When PtCrO2 (space group C2/m) is calculated with DFT-PBEsol (remark: doubtful: it includes the strain energy of another functional's geometry), the heat of formation is -1.5 eV atom⁻¹.
Measurements on Na2TeO4 (Pbcn) find a volume of 13.22 Å³/atom (diffraction). We ran DFT-PBE on Na2TeO4 (space group Fddd) and found that its volume is 16 Å³/atom.
We ran DFT-PBE on RuAl (space group P-6m2) (on the lattice of RuIr) and found that its softest optical mode frequency at q = 0 (negative if unstable) is 168.5 cm⁻¹.
We ran DFT-PBEsol on Mg3ZnO4 (space group Cmmm) (-1.2% biaxial strain in the (001) plane) and found that its total energy per atom referenced to zero strain is 3.376 meV atom⁻¹ and its avg. in-plane stress (+ = tension) is -4.562 GPa.
We ran HSE06@PBE on ZnSnF6 (space group Pm) (+2% biaxial strain in the (100) plane) and found that its calculated smallest valence-to-conduction band gap at the same k-point is 4.025 eV.
When Pb4AsTe2Br (space group P-1) (P-1 order) is calculated with DFT-PBE, the hole eff. mass (directional harmonic avg.) is 0.155 m0 and the energy relative to the C2/m ordering is 0.576 meV atom⁻¹.
We ran DFT-r2SCAN on CSi3 (space group R3m) and found that its electronic density of states near the Fermi level (within about 0.2 eV) is 0.160 states/eV per atom and its average electron speed at the Fermi level is 6.670 10⁵ m/s.
When ScFe2O4 (space group I4_1/a) is calculated with DFT-r2SCAN, the max. atomic spin moment m_s is 3.640 Bohr magnetons.